Crystal & Symmetry & System & Method & Remark & Magnetic moment [μB/atom] & lab value \\
\hline
Ca-Mn-Zn compound Ca$_{4}$Mn$_{3}$Zn & Pmm2, orthorhombic & - & BEEF-vdW & - & 1.32 & - \\
V-Co compound VCo & Pm$\bar{3}$m, cubic & +3% uniaxial strain along [111], other dimensions held & v2-sregTM & - & 0.97 & - \\
lead manganese tungsten oxide (PbMnWO$_{6}$) & P312, trigonal & spins 90° spiral & LDA+U & - & 0.00 & - \\
Co$_{2}$GaIr$_{2}$Mn$_{2}$Si & P$\bar{4}$m2, tetragonal & - & HISS & - & 1.29 & - \\
CrAg3Te4 & P-43m & on the lattice of CrAg3Se4 & r²SCAN & - & 0.19 & - \\
Co-Pd-Ga compound Co$_{2}$Pd$_{8}$Ga & C2/m, monoclinic & - & BEEF-vdW & - & 0.50 & - \\
HIMnO & Pmc2$_{1}$, orthorhombic & -3% biaxial strain in the (010) plane & HSE06 & - & 0.00 & - \\
Ag2NiPbO4 & P2/m & - & BEEF-vdW & not the ground state & 0.25 & - \\
L12 Fe$_{3}$Pt & Pm$\bar{3}$m, cubic & +4.5% uniaxial strain along [110] & r²SCAN+SOC & - & 2.32 & unstrained Fe0.75Pt0.25 (Pm-3m): saturation moment per atom = 2.15 μB \\
MgOPPr & R$\bar{3}$m, rhombohedral & - & r²SCAN & - & 0.50 & - \\
Gd2BiO2 & I4/mmm & +2% biaxial strain in the (001) plane, other dimensions held & HSE12s & - & 2.81 & - \\
Nd2ScNO3 & I4mm & - & HSE12s & - & 0.86 & - \\
Ba2LaRuO6 (barium lanthanum ruthenium oxide) & R-3 & +2% uniaxial strain along [0001] & HSE06 & - & 0.30 & - \\
Co3PdNi2 & P2/m & - & r²SCAN+rVV10 & - & 1.26 & - \\
BaFeO$_{6}$ScSr & F$\bar{4}$3m, cubic & on the lattice of BaSrScTiO6 & PBEsol & - & 0.30 & - \\
barium iridium oxide (Ba$_{3}$IrO$_{6}$) & Fm$\bar{3}$m, cubic & - & PBEsol+SOC & - & 0.19 & - \\
BMnPb & P2$_{1}$/m, monoclinic & - & optPBE-vdW & - & 1.01 & - \\
chromium aluminum nitride (Cr$_{4}$AlN$_{3}$) & P6$_{3}$/mmc, hexagonal & - & PBEsol+SOC & - & 1.01 & - \\
HfTiVTe6 & P3m1 & +1.6% biaxial strain in the (0001) plane & LDA & - & 0.14 & - \\
Se$_{7}$Te$_{3}$Ti$_{2}$V$_{3}$ & P3m1, trigonal & - & r²SCAN+rVV10 & - & 0.23 & - \\
iron zinc silicide (Fe$_{2}$ZnSi) & P4/mmm, tetragonal & - & WC & - & 0.34 & - \\
As$_{2}$CaFeO$_{6}$ & R3, rhombohedral & - & LDA & - & 0.40 & - \\
barium iron cobalt oxide (Ba$_{2}$FeCoO$_{6}$) & Fm$\bar{3}$m, cubic & - & PBEsol+SOC & - & 0.63 & - \\
Mo-Fe-Au compound MoFe$_{4}$Au & F$\bar{4}$3m, cubic & - & LDA & doubtful & 0.93 & - \\
Ce2Pt4ZnPb3 & P-4m2 & - & r²SCAN & - & 0.20 & - \\
terbium platinum carbide (TbPtC$_{2}$) & Amm2, orthorhombic & -1% uniaxial strain along [100] & r²SCAN & doubtful: the cells may be in different spin or electronic states, so their differences needn't come from the stated change & 1.47 & - \\
FeNi3S4 & P-43m & +3% biaxial strain in the (001) plane, other dimensions held & r²SCAN & - & 0.04 & - \\
titanium niobium chromium nitride (Ti$_{2}$Nb$_{2}$CrN$_{5}$) & R3m, rhombohedral & - & HSE06 & - & 0.23 & - \\
manganese aluminum germanide (MnAlGe) & Pmmn, orthorhombic & spins parallel & SOGGA & - & 0.58 & MnAlGe (Cu2Sb type, P4/nmm): saturation moment per atom = 0.567 μB (spontaneous moment) \\
Mg-Sc-Co compound MgSc$_{2}$Co & P4/mmm, tetragonal & - & PBEsol & - & 0.11 & - \\
Hf-Fe-Ir compound Hf$_{2}$FeIr$_{3}$ & Cmmm, orthorhombic & - & PBEsol+SOC & - & 0.34 & - \\
Ni-Co-Al compound NiCo$_{6}$Al & P4/mmm, tetragonal & - & LDA & - & 1.11 & - \\